Relaxed structures from a DFT study of Mn on Sr's site in SrBi2Ta2O9 (Cmc21)

They can include metastable forms and reference structures, such as a clean host or a free molecule. Learned potentials proposed many of the starting structures, and made any amorphous part.

A periodic cell (Bi16MnO72Sr7Ta16, charge +3, atomic moments summing to 2 μB), relaxed in r2SCAN with forces of up to 0.51 eV/Å left:
112
Lattice="0 0 -11.1166 0 11.1055 -5.5583 12.5713 -2.7764 0" pbc="T T T"
O 1.622 8.376 -15.478
O 10.368 8.231 -15.372
O 6.351 8.343 -15.119
O 8.654 4.539 -14.188
Ta 10.495 4.2 -14.069
Ta 2.095 6.986 -14.073
O 3.932 7.339 -14.139
O 0.006 6.716 -14.034
Sr 0 9.721 -13.945
Bi 5.033 3.926 -13.586
Bi 7.544 6.71 -13.562
Bi 5.063 9.494 -13.599
O 10.45 2.703 -12.702
O 2.128 5.471 -12.712
O 10.841 5.521 -12.646
O 1.722 8.293 -12.643
O 10.389 8.315 -12.646
O 1.452 2.646 -12.527
O 6.326 2.683 -12.341
O 6.251 5.439 -12.348
O 6.336 8.232 -12.345
O 8.655 0.931 -11.33
Mn -0.001 2.326 -11.256
O 3.916 3.689 -11.324
Ta 2.153 4.231 -11.25
O 0.001 4.378 -11.29
O 8.594 6.525 -11.322
O 12.566 7.162 -11.272
O 3.98 9.311 -11.322
O 12.567 -2.119 -11.244
Ta 10.423 1.457 -11.237
Ta 10.427 6.909 -11.23
Sr 0 6.983 -11.226
Ta 2.141 9.685 -11.234
Bi 7.549 -1.253 -10.785
Bi 5.039 1.519 -10.803
Bi 7.491 4.299 -10.812
Bi 5.031 7.118 -10.817
O 11.131 -0.094 -9.993
O 1.403 2.689 -10.007
O 2.069 -0.072 -9.879
O 2.118 5.519 -9.854
O 10.844 5.544 -9.859
O 1.727 8.325 -9.867
O 10.393 8.323 -9.855
O 10.462 2.742 -9.839
O 6.276 0.052 -9.569
O 6.282 2.834 -9.569
O 6.23 5.606 -9.586
O 6.338 8.38 -9.59
O 8.715 -0.892 -8.675
O 3.83 1.845 -8.712
Ta 10.524 -1.419 -8.47
Ta 2.018 1.353 -8.472
O 8.633 4.523 -8.481
O 0.012 6.742 -8.497
O 3.942 7.318 -8.545
Sr 0.008 9.708 -8.529
Sr 12.566 1.444 -8.388
Ta 10.47 4.212 -8.387
Ta 2.108 6.979 -8.399
O 12.556 -1.684 -8.325
Bi 7.471 6.721 -8.09
Bi 5.121 9.543 -8.081
Bi 7.542 1.201 -8.032
Bi 4.978 3.94 -8.017
O 2.168 -0.038 -7.131
O 10.832 0.002 -7.116
O 1.729 2.772 -7.133
O 10.511 2.768 -7.082
O 2.102 5.534 -7.095
O 10.475 8.208 -7.088
O 10.929 5.585 -7.017
O 1.664 8.347 -7.018
O 6.301 -0.126 -6.801
O 6.231 2.621 -6.799
O 6.247 5.421 -6.801
O 6.304 8.196 -6.829
O 8.601 1.014 -5.75
O 3.959 3.729 -5.759
Sr 12.569 -1.393 -5.676
Ta 10.453 1.331 -5.667
Ta 2.114 4.106 -5.665
O 0.011 4.322 -5.71
O 8.461 6.551 -5.678
Sr 0.006 6.831 -5.685
Ta 2.351 9.7 -5.673
Ta 10.224 6.92 -5.646
O 4.123 9.385 -5.643
Bi 7.549 -1.222 -5.288
Bi 7.477 4.217 -5.254
Bi 5.119 7.011 -5.25
Bi 5.005 1.518 -5.239
O 2.089 5.582 -4.354
O 10.978 5.602 -4.36
O 2.16 0.015 -4.34
O 10.837 0.012 -4.26
O 1.738 2.79 -4.262
O 10.514 2.8 -4.347
O 6.284 0.026 -4.014
O 6.272 2.793 -4.019
O 6.259 5.55 -4.014
O 0.004 1.081 -3.09
Sr 0.005 4.199 -2.976
Ta 10.53 -1.446 -2.871
Ta 2.054 1.332 -2.871
O 3.88 1.797 -2.881
O 8.722 -0.944 -2.823
Bi 7.56 1.151 -2.473
O 2.172 -0.158 -1.596
O 11.156 -0.117 -1.394
O 6.298 -0.113 -1.253

A periodic cell (Bi16MnO72Sr7Ta16, charge +3, atomic moments summing to 3.7 μB), relaxed in r2SCAN with forces of up to 0.11 eV/Å left:
112
Lattice="0 0 -11.1166 0 11.1055 -5.5583 12.5713 -2.7764 0" pbc="T T T"
O 1.622 8.379 -15.476
O 10.309 8.242 -15.366
O 6.351 8.345 -15.112
O 8.661 4.539 -14.183
Ta 10.501 4.205 -14.07
Ta 2.093 6.991 -14.078
O 3.932 7.331 -14.14
O 0.008 6.709 -14.038
Sr 0.006 9.723 -13.954
Bi 5.041 3.943 -13.593
Bi 7.552 6.717 -13.555
Bi 5.062 9.498 -13.585
O 10.466 2.696 -12.699
O 2.118 5.465 -12.711
O 10.849 5.517 -12.645
O 1.72 8.284 -12.642
O 10.399 8.315 -12.645
O 1.457 2.642 -12.518
O 6.319 2.682 -12.349
O 6.261 5.439 -12.346
O 6.333 8.227 -12.339
O 12.563 -2.302 -11.262
O 8.637 0.947 -11.317
Mn -0.001 2.374 -11.254
O 3.934 3.711 -11.314
Ta 2.175 4.233 -11.252
O 0.001 4.332 -11.293
O 8.6 6.529 -11.321
O 12.568 7.157 -11.279
O 3.976 9.311 -11.321
Ta 10.399 1.459 -11.235
Ta 10.434 6.909 -11.228
Sr 0 6.973 -11.226
Ta 2.136 9.685 -11.238
Bi 7.547 -1.258 -10.776
Bi 5.043 1.52 -10.795
Bi 7.497 4.301 -10.804
Bi 5.028 7.12 -10.812
O 11.132 -0.094 -10.002
O 1.42 2.684 -10.007
O 2.077 -0.051 -9.904
O 2.103 5.517 -9.857
O 10.853 5.539 -9.862
O 1.717 8.326 -9.869
O 10.42 8.32 -9.856
O 10.47 2.739 -9.843
O 6.273 0.053 -9.564
O 6.282 2.839 -9.568
O 6.24 5.617 -9.584
O 6.33 8.387 -9.581
O 8.717 -0.87 -8.664
O 3.833 1.842 -8.695
Ta 10.521 -1.419 -8.466
Ta 2.019 1.357 -8.477
O 8.639 4.529 -8.489
O 0.008 6.734 -8.5
O 3.932 7.319 -8.545
Sr 0.003 9.714 -8.516
Sr 12.563 1.447 -8.386
Ta 10.476 4.22 -8.382
Ta 2.098 6.985 -8.397
O 12.549 -1.682 -8.35
Bi 7.479 6.728 -8.082
Bi 5.107 9.544 -8.068
Bi 7.549 1.201 -8.021
Bi 4.978 3.946 -8.009
O 2.153 -0.051 -7.146
O 10.841 0.003 -7.115
O 1.72 2.768 -7.135
O 10.504 2.765 -7.084
O 2.099 5.534 -7.099
O 10.453 8.215 -7.088
O 10.936 5.586 -7.021
O 1.647 8.352 -7.024
O 6.305 -0.129 -6.796
O 6.229 2.626 -6.789
O 6.253 5.422 -6.796
O 6.304 8.201 -6.817
O 3.954 3.727 -5.76
Sr 12.567 -1.399 -5.676
O 8.604 1.01 -5.75
Ta 10.455 1.333 -5.668
Ta 2.109 4.108 -5.665
O 0.01 4.335 -5.714
O 8.481 6.527 -5.686
Sr 0.007 6.848 -5.682
Ta 2.336 9.705 -5.682
Ta 10.24 6.928 -5.641
O 4.105 9.359 -5.642
Bi 7.558 -1.22 -5.273
Bi 7.49 4.219 -5.256
Bi 4.986 1.523 -5.229
Bi 5.114 7.012 -5.241
O 2.147 0.025 -4.356
O 2.089 5.581 -4.356
O 10.986 5.609 -4.355
O 10.847 0.012 -4.261
O 1.723 2.793 -4.267
O 10.515 2.801 -4.347
O 6.277 0.031 -4.007
O 6.275 2.794 -4.015
O 6.267 5.547 -4.01
O 0.011 1.085 -3.073
Sr 0.006 4.2 -2.976
Ta 10.526 -1.44 -2.871
O 8.716 -0.95 -2.861
Ta 2.056 1.332 -2.878
O 3.877 1.818 -2.921
Bi 7.548 1.167 -2.475
O 2.235 -0.158 -1.62
O 11.135 -0.131 -1.394
O 6.296 -0.111 -1.247

A periodic cell (Bi16MnO72Sr7Ta16, charge +1, atomic moments summing to 3.8 μB), relaxed in r2SCAN with forces of up to 0.10 eV/Å left:
112
Lattice="0 0 -11.1166 0 11.1055 -5.5583 12.5713 -2.7764 0" pbc="T T T"
O 10.397 8.353 -15.466
O 1.694 8.356 -15.4
O 6.306 8.416 -15.092
O 8.618 4.549 -14.101
O 3.96 7.323 -14.087
Ta 10.464 4.212 -14.048
O 0.003 6.703 -14.018
Ta 2.112 6.989 -14.046
Sr 0.003 9.71 -13.997
Bi 5.061 3.996 -13.577
Bi 7.544 6.764 -13.522
Bi 5.038 9.546 -13.528
O 10.41 2.633 -12.775
O 2.159 5.408 -12.776
O 10.411 8.267 -12.733
O 10.85 5.49 -12.611
O 1.726 8.267 -12.609
O 1.444 2.621 -12.508
O 6.299 2.7 -12.329
O 6.263 5.475 -12.321
O 6.327 8.263 -12.316
O 8.649 0.931 -11.305
Ta 10.421 1.461 -11.257
O 3.919 3.704 -11.315
Ta 2.149 4.237 -11.258
O -0.001 4.484 -11.322
O 8.612 6.562 -11.324
O 3.965 9.345 -11.321
O 0 9.956 -11.304
Mn 12.569 -0.439 -11.228
Ta 10.452 6.931 -11.23
Sr 0.002 6.997 -11.205
Ta 2.123 9.71 -11.23
Bi 7.543 -1.217 -10.75
Bi 5.031 1.555 -10.766
Bi 7.523 4.356 -10.754
Bi 5.054 7.146 -10.731
O 11.132 -0.041 -9.974
O 1.436 2.735 -9.974
O 10.415 8.413 -9.956
O 2.169 0.025 -9.908
O 10.421 2.796 -9.923
O 2.155 5.572 -9.925
O 10.852 5.595 -9.848
O 1.725 8.373 -9.848
O 6.286 2.878 -9.556
O 6.272 0.093 -9.538
O 6.273 5.654 -9.541
O 6.312 8.446 -9.533
O 3.851 1.901 -8.651
O 8.716 -0.878 -8.647
O 0.005 6.702 -8.57
Ta 10.529 -1.398 -8.467
Ta 2.041 1.379 -8.468
O 8.621 4.546 -8.523
O 3.953 7.325 -8.531
O 12.569 -1.685 -8.405
Sr 0 4.227 -8.38
Ta 10.467 4.205 -8.413
Ta 2.105 6.98 -8.412
Sr 0.002 9.711 -8.422
Bi 7.545 1.229 -7.982
Bi 5.016 4.003 -7.986
Bi 7.565 6.764 -7.947
Bi 5.009 9.535 -7.931
O 2.159 -0.062 -7.176
O 10.48 2.707 -7.17
O 2.104 5.48 -7.17
O 10.416 8.185 -7.227
O 10.874 -0.024 -7.091
O 1.695 2.751 -7.091
O 10.902 5.482 -7.055
O 1.677 8.257 -7.053
O 6.289 -0.093 -6.77
O 6.255 2.667 -6.785
O 6.281 5.461 -6.763
O 6.298 8.229 -6.756
O 8.619 1.021 -5.767
O 3.948 3.772 -5.755
O 8.665 6.502 -5.779
O 3.913 9.296 -5.784
Sr 12.57 -1.39 -5.668
Ta 10.464 1.367 -5.672
Ta 2.102 4.143 -5.669
O 0.003 4.399 -5.724
Ta 10.516 6.982 -5.677
Ta 2.063 9.759 -5.676
O 0 9.928 -5.728
Sr 0.003 6.926 -5.644
Bi 7.535 -1.2 -5.191
Bi 5.024 1.585 -5.21
Bi 7.556 4.37 -5.21
Bi 5.025 7.127 -5.194
O 2.15 0.086 -4.399
O 10.48 2.846 -4.39
O 2.102 5.624 -4.391
O 10.868 0.057 -4.264
O 1.696 2.834 -4.261
O 10.885 5.579 -4.285
O 6.272 0.112 -3.994
O 6.29 2.864 -3.992
O 6.278 5.638 -3.989
O 12.568 -1.688 -3.074
Ta 10.518 -1.413 -2.892
O 8.7 -0.923 -2.901
Ta 2.049 1.365 -2.891
Sr 12.569 1.447 -2.945
O 3.868 1.851 -2.903
Bi 7.511 1.218 -2.455
O 2.149 -0.145 -1.67
O 11.121 -0.155 -1.391
O 6.273 -0.088 -1.213

A periodic cell (Bi16MnO72Sr7Ta16, charge -1, atomic moments summing to 2.1 μB), relaxed in r2SCAN with forces of up to 0.13 eV/Å left:
112
Lattice="0 0 -11.1166 0 11.1055 -5.5583 12.5713 -2.7764 0" pbc="T T T"
O 1.685 8.347 -15.41
O 10.391 8.32 -15.445
O 6.306 8.414 -15.096
O 8.612 4.554 -14.137
O 3.963 7.34 -14.124
Ta 10.465 4.183 -14.042
O 0.003 6.698 -14.009
Ta 2.111 6.961 -14.041
Sr 0.002 9.694 -14.016
Bi 5.023 3.963 -13.544
Bi 7.537 6.747 -13.532
Bi 5.041 9.529 -13.526
O 10.364 2.69 -12.74
O 2.211 5.461 -12.746
O 10.412 8.287 -12.698
O 1.458 2.66 -12.58
O 10.848 5.508 -12.631
O 1.726 8.283 -12.628
O 6.29 2.671 -12.325
O 6.264 5.448 -12.326
O 6.317 8.233 -12.326
O 0.002 4.571 -11.372
O 8.688 0.878 -11.34
Ta 10.488 1.413 -11.268
O 3.882 3.644 -11.347
Ta 2.087 4.19 -11.269
O 8.602 6.537 -11.322
O 3.973 9.326 -11.326
O 0.001 9.935 -11.298
Mn 12.569 -0.334 -11.24
Ta 10.448 6.933 -11.249
Sr 0.002 7.024 -11.221
Ta 2.124 9.713 -11.249
Bi 5.008 1.551 -10.753
Bi 7.568 -1.214 -10.741
Bi 7.536 4.349 -10.749
Bi 5.042 7.143 -10.731
O 2.171 -0.006 -9.891
O 11.114 -0.028 -9.909
O 1.454 2.753 -9.91
O 10.434 2.787 -9.915
O 2.15 5.568 -9.921
O 10.853 5.586 -9.854
O 1.725 8.366 -9.853
O 10.411 8.382 -9.939
O 6.276 2.873 -9.561
O 6.287 0.09 -9.542
O 6.272 5.644 -9.55
O 6.312 8.439 -9.54
O 8.707 -0.897 -8.635
O 3.864 1.875 -8.646
O 0.006 6.702 -8.554
Ta 10.538 -1.404 -8.497
Ta 2.032 1.374 -8.5
Ta 10.465 4.18 -8.452
O 8.609 4.531 -8.537
Ta 2.11 6.957 -8.451
O 3.966 7.319 -8.539
O 12.57 -1.712 -8.377
Sr 0.001 4.222 -8.364
Sr 0.003 9.693 -8.435
Bi 7.547 1.21 -7.973
Bi 5.015 3.985 -7.977
Bi 7.568 6.737 -7.937
Bi 5.01 9.518 -7.929
O 10.474 2.72 -7.151
O 2.115 5.489 -7.157
O 10.402 8.22 -7.19
O 2.158 -0.043 -7.145
O 10.875 -0.026 -7.087
O 1.698 2.747 -7.087
O 10.885 5.488 -7.079
O 1.692 8.261 -7.074
O 6.298 -0.113 -6.771
O 6.249 2.645 -6.787
O 6.279 5.439 -6.773
O 6.301 8.211 -6.765
O 8.611 1.012 -5.76
O 3.957 3.764 -5.754
O 8.656 6.489 -5.786
O 3.923 9.286 -5.785
Ta 10.469 1.35 -5.688
Sr -0.001 1.366 -5.689
Ta 2.102 4.126 -5.687
O 0.005 4.404 -5.736
Sr 0.001 6.931 -5.671
Ta 10.523 6.952 -5.688
O 12.57 7.116 -5.747
Ta 2.054 9.729 -5.688
Bi 7.553 -1.199 -5.171
Bi 5.017 1.577 -5.184
Bi 7.554 4.364 -5.195
Bi 5.017 7.128 -5.187
O 2.155 0.06 -4.386
O 10.492 2.821 -4.373
O 2.093 5.602 -4.378
O 10.882 0.042 -4.285
O 1.69 2.821 -4.28
O 10.891 5.568 -4.294
O 6.281 0.108 -3.987
O 6.283 2.866 -3.987
O 6.274 5.643 -3.996
O 12.568 -1.715 -3.097
Sr 12.57 1.445 -2.985
Ta 10.531 -1.416 -2.892
O 8.693 -0.932 -2.946
Ta 2.039 1.361 -2.891
O 3.877 1.835 -2.936
Bi 7.546 1.193 -2.421
O 2.158 -0.116 -1.638
O 11.11 -0.114 -1.466
O 6.29 -0.115 -1.215

A periodic cell (Bi16MnO72Sr7Ta16, charge -1, atomic moments summing to 4 μB), relaxed in r2SCAN with forces of up to 0.27 eV/Å left:
112
Lattice="0 0 -11.1166 0 11.1055 -5.5583 12.5713 -2.7764 0" pbc="T T T"
O 10.376 8.339 -15.461
O 1.671 8.361 -15.415
O 6.296 8.419 -15.105
O 8.627 4.554 -14.114
O 0.002 6.682 -14.056
O 3.949 7.326 -14.106
Ta 10.483 4.191 -14.048
Ta 2.092 6.968 -14.048
Sr 0.002 9.729 -14.017
Bi 5.043 3.982 -13.555
Bi 7.549 6.758 -13.525
Bi 5.026 9.531 -13.521
O 10.456 2.697 -12.722
O 2.112 5.47 -12.725
O 10.452 8.281 -12.711
O 1.583 2.668 -12.573
O 10.879 5.505 -12.632
O 1.695 8.28 -12.632
O 6.293 2.68 -12.336
O 6.278 5.453 -12.333
O 6.306 8.232 -12.33
O 8.633 0.962 -11.322
Ta 10.452 1.402 -11.253
O 3.936 3.737 -11.331
Ta 2.118 4.178 -11.254
O -0.001 4.399 -11.293
O 8.622 6.545 -11.334
Ta 10.476 6.928 -11.25
O 3.953 9.322 -11.335
Ta 2.099 9.706 -11.25
O 0.002 9.956 -11.297
Mn 12.568 -0.729 -11.217
Sr 0.002 6.94 -11.235
Bi 7.542 4.356 -10.75
Bi 7.549 -1.212 -10.741
Bi 5.023 1.566 -10.749
Bi 5.036 7.137 -10.735
O 2.196 0.013 -9.905
O 10.975 -0.009 -9.902
O 1.593 2.769 -9.902
O 10.445 2.794 -9.915
O 2.129 5.573 -9.921
O 10.877 5.58 -9.859
O 1.699 8.359 -9.858
O 10.447 8.381 -9.938
O 6.292 2.877 -9.559
O 6.284 5.655 -9.55
O 6.272 0.093 -9.549
O 6.298 8.44 -9.547
O 8.653 -0.95 -8.583
O 3.918 1.832 -8.584
O 0.004 6.677 -8.551
Ta 10.5 -1.389 -8.493
O 0 1.12 -8.477
Ta 2.073 1.389 -8.493
O 8.63 4.558 -8.536
O 3.946 7.331 -8.542
Sr 0.002 9.729 -8.455
Sr -0.001 4.18 -8.431
Ta 10.485 4.19 -8.449
Ta 2.087 6.965 -8.449
Bi 7.548 1.204 -7.966
Bi 5.025 3.984 -7.974
Bi 7.572 6.753 -7.946
Bi 5.003 9.521 -7.938
O 2.123 -0.049 -7.157
O 10.387 8.225 -7.197
O 10.873 -0.033 -7.087
O 1.698 2.741 -7.086
O 10.475 2.731 -7.142
O 2.105 5.502 -7.146
O 10.924 5.506 -7.076
O 1.653 8.28 -7.075
O 6.279 -0.105 -6.772
O 6.279 2.667 -6.779
O 6.287 5.449 -6.771
O 6.295 8.221 -6.764
O 8.615 1.004 -5.772
O 3.955 3.77 -5.765
O 8.658 6.495 -5.79
O 3.919 9.276 -5.793
Sr -0.001 1.382 -5.683
Ta 10.474 1.358 -5.689
Ta 2.097 4.135 -5.688
O 0.002 4.39 -5.735
Sr 0.001 6.909 -5.67
Ta 10.515 6.962 -5.695
Ta 2.063 9.74 -5.695
O 0.001 10.012 -5.738
Bi 7.549 -1.203 -5.174
Bi 5.013 1.576 -5.19
Bi 7.565 4.355 -5.2
Bi 5.018 7.121 -5.19
O 2.126 0.055 -4.382
O 10.47 2.822 -4.374
O 2.108 5.6 -4.377
O 10.875 0.042 -4.284
O 1.695 2.819 -4.282
O 10.906 5.583 -4.299
O 6.273 0.109 -3.997
O 6.295 2.866 -3.993
O 6.285 5.639 -3.994
O 8.654 -0.964 -2.981
O -0.001 1.116 -3.029
O 3.917 1.814 -2.978
Ta 10.501 -1.395 -2.895
Ta 2.071 1.384 -2.895
Sr 12.569 1.402 -2.917
Bi 7.528 1.2 -2.431
O 2.183 -0.106 -1.642
O 10.983 -0.106 -1.457
O 6.275 -0.103 -1.214

A periodic cell (Bi16MnO72Sr7Ta16, charge +5), relaxed in r2SCAN with forces of up to 0.34 eV/Å left:
112
Lattice="0 0 -11.1166 0 11.1055 -5.5583 12.5713 -2.7764 0" pbc="T T T"
O 10.095 8.37 -15.405
O 6.274 8.336 -15.19
O 8.592 4.564 -14.152
O 3.911 7.337 -14.15
O 12.57 3.988 -14.054
Ta 10.434 4.227 -14.025
Sr 12.546 6.952 -13.952
Ta 2.063 6.971 -13.945
Bi 5.079 3.927 -13.593
Bi 7.514 6.756 -13.582
Bi 4.948 9.514 -13.563
O 1.802 3.066 -12.807
O 10.812 5.599 -12.66
O 1.722 8.44 -12.684
O 10.711 8.391 -12.713
O 10.453 2.826 -12.647
O 2.075 5.709 -12.457
O 6.433 2.671 -12.383
O 6.209 8.213 -12.384
O 6.244 5.459 -12.347
O 12.339 -0.957 -11.666
O 8.581 6.785 -11.437
O 3.914 9.531 -11.422
O 4.039 3.892 -11.295
Ta 10.686 1.449 -11.218
O 12.512 1.649 -11.163
Ta 2.233 4.145 -11.243
Sr 12.525 4.291 -11.239
Ta 10.438 7.01 -11.246
O 12.563 7.136 -11.193
Ta 2.058 9.756 -11.168
Bi 5.207 1.46 -10.954
Bi 7.426 -1.455 -10.924
Bi 5.011 7.025 -10.857
Bi 7.527 4.311 -10.8
Mn 0.543 0.855 -10.721
O 1.789 2.505 -10.093
O 10.305 2.877 -9.935
O 10.744 5.643 -9.867
O 1.772 8.277 -9.931
O 10.482 8.431 -9.902
O 10.402 0.145 -9.822
O 2.046 -0.039 -9.748
O 6.383 0.062 -9.706
O 2.096 5.409 -9.693
O 6.359 2.82 -9.62
O 6.248 5.637 -9.611
O 6.249 8.37 -9.637
O 12.469 -1.623 -9.136
Ta 10.224 -1.324 -8.462
O 12.533 4.025 -8.549
O 8.572 4.605 -8.452
Ta 2.071 6.956 -8.464
Sr 12.456 7.066 -8.491
O 3.908 7.359 -8.452
Ta 2.278 1.462 -8.374
Sr 12.514 1.476 -8.424
Ta 10.422 4.25 -8.441
O 4.07 1.666 -8.32
O 8.44 -1.125 -8.175
Bi 7.515 6.736 -8.076
Bi 5.025 9.497 -8.146
Bi 7.51 1.193 -8.016
Bi 5.036 4.01 -8.017
O 1.653 2.882 -7.253
O 10.907 -0.011 -7.131
O 10.51 2.783 -7.141
O 10.318 8.308 -7.127
O 1.636 8.547 -7.138
O 1.889 0.15 -7.011
O 10.863 5.627 -7.045
O 1.992 5.72 -6.945
O 6.172 -0.036 -6.814
O 6.304 2.698 -6.797
O 6.223 5.484 -6.816
O 6.28 8.283 -6.811
O 3.913 3.852 -5.906
O 8.589 1.026 -5.812
O 4.024 9.459 -5.761
Ta 10.434 1.383 -5.692
Sr 12.506 4.144 -5.682
O 0.002 4.351 -5.672
O 8.456 6.571 -5.747
Ta 10.244 6.976 -5.652
Ta 2.232 9.641 -5.672
Sr 12.5 -1.354 -5.618
Ta 2.081 4.208 -5.649
O 12.464 7.623 -5.452
Bi 5.019 1.469 -5.381
Bi 7.529 -1.322 -5.335
Bi 7.503 4.277 -5.256
Bi 5 6.979 -5.219
O 1.793 2.696 -4.378
O 10.463 2.847 -4.368
O 1.681 8.348 -4.376
O 10.764 0.071 -4.289
O 10.867 5.657 -4.331
O 2.104 5.477 -4.181
O 2.015 -0.074 -4.078
O 6.232 0.035 -4.114
O 6.302 2.737 -4.043
O 6.177 5.524 -4.026
O 8.503 -1.095 -3.174
Sr 12.52 1.413 -2.985
O 12.452 -1.422 -2.891
Ta 10.355 -1.322 -2.846
Ta 2.095 1.499 -2.836
O 3.934 1.631 -2.782
Bi 7.532 1.151 -2.75
O 10.262 0.169 -1.528
O 6.362 -0.053 -1.297
O 1.827 0.329 -1.104

A periodic cell (Bi16MnO72Sr7Ta16, charge +5, atomic moments summing to 1.9 μB), relaxed in r2SCAN with forces of up to 0.32 eV/Å left:
112
Lattice="0 0 -11.1166 0 11.1055 -5.5583 12.5713 -2.7764 0" pbc="T T T"
O 1.63 8.376 -15.473
O 10.524 8.253 -15.426
O 6.349 8.35 -15.129
O 8.646 4.542 -14.181
Ta 10.49 4.199 -14.073
Ta 2.099 6.983 -14.067
O 3.934 7.356 -14.13
O 0.007 6.723 -14.038
Sr 0.001 9.709 -13.942
Bi 5.013 3.893 -13.58
Bi 7.538 6.694 -13.561
Bi 5.057 9.495 -13.6
O 10.445 2.698 -12.709
O 2.133 5.473 -12.711
O 10.366 8.302 -12.669
O 10.838 5.518 -12.645
O 1.723 8.298 -12.639
O 1.397 2.658 -12.497
O 6.34 2.684 -12.333
O 6.23 5.443 -12.336
O 6.34 8.24 -12.344
O 8.664 0.905 -11.333
Mn 0.001 2.336 -11.255
O 3.906 3.674 -11.331
O 0.001 4.396 -11.285
O 8.586 6.513 -11.329
O 12.564 7.168 -11.267
O 3.985 9.314 -11.34
O 12.57 -2.052 -11.227
Ta 10.421 1.47 -11.241
Ta 2.154 4.246 -11.245
Ta 10.421 6.89 -11.229
Sr 0 6.984 -11.222
Ta 2.142 9.67 -11.234
Bi 7.532 -1.242 -10.792
Bi 5.036 1.513 -10.821
Bi 7.471 4.291 -10.829
Bi 5.03 7.113 -10.83
O 11.185 -0.079 -10.012
O 1.386 2.697 -10.01
O 2.028 -0.071 -9.863
O 10.828 5.546 -9.859
O 1.742 8.327 -9.867
O 10.368 8.327 -9.865
O 10.445 2.746 -9.84
O 2.136 5.522 -9.845
O 6.272 0.052 -9.571
O 6.283 2.836 -9.568
O 6.211 5.596 -9.579
O 6.349 8.366 -9.594
O 8.744 -0.912 -8.753
O 3.824 1.868 -8.718
Ta 10.546 -1.435 -8.455
Ta 2.017 1.35 -8.452
O 8.627 4.532 -8.466
O 0.012 6.76 -8.506
O 3.95 7.333 -8.533
Sr 0.005 9.702 -8.531
Sr 0 4.236 -8.384
Ta 10.466 4.205 -8.389
Ta 2.116 6.983 -8.395
O 12.563 -1.677 -8.315
Bi 7.458 6.708 -8.097
Bi 5.12 9.535 -8.101
Bi 7.556 1.202 -8.044
Bi 4.987 3.923 -8.006
O 2.178 -0.022 -7.11
O 10.819 -0.002 -7.127
O 1.733 2.778 -7.127
O 10.525 2.764 -7.086
O 2.091 5.54 -7.09
O 10.542 8.203 -7.093
O 10.923 5.58 -7.017
O 1.678 8.353 -7.016
O 6.303 -0.122 -6.803
O 6.247 2.607 -6.806
O 6.238 5.418 -6.802
O 6.307 8.199 -6.832
O 8.594 1.023 -5.777
O 3.971 3.739 -5.803
Ta 10.438 1.335 -5.666
Sr -0.001 1.391 -5.669
Ta 2.126 4.111 -5.665
O 0.013 4.299 -5.703
O 8.459 6.592 -5.673
Sr 0.006 6.832 -5.687
Ta 10.235 6.901 -5.665
O 4.119 9.429 -5.666
Ta 2.34 9.69 -5.662
Bi 7.542 -1.252 -5.314
Bi 5.049 1.472 -5.275
Bi 7.475 4.204 -5.228
Bi 5.116 7.007 -5.245
O 2.099 5.584 -4.352
O 10.961 5.6 -4.358
O 2.181 0.001 -4.308
O 10.808 0.015 -4.259
O 10.51 2.801 -4.35
O 1.774 2.796 -4.244
O 6.299 0.007 -4.023
O 6.263 2.774 -4.021
O 6.248 5.551 -4.016
O 12.567 -1.676 -3.102
Sr 0.001 4.2 -2.98
Ta 10.529 -1.454 -2.887
Ta 2.046 1.324 -2.887
O 8.727 -0.95 -2.76
O 3.863 1.774 -2.765
Bi 7.582 1.138 -2.481
O 2.004 -0.125 -1.533
O 11.178 -0.115 -1.38
O 6.296 -0.116 -1.259
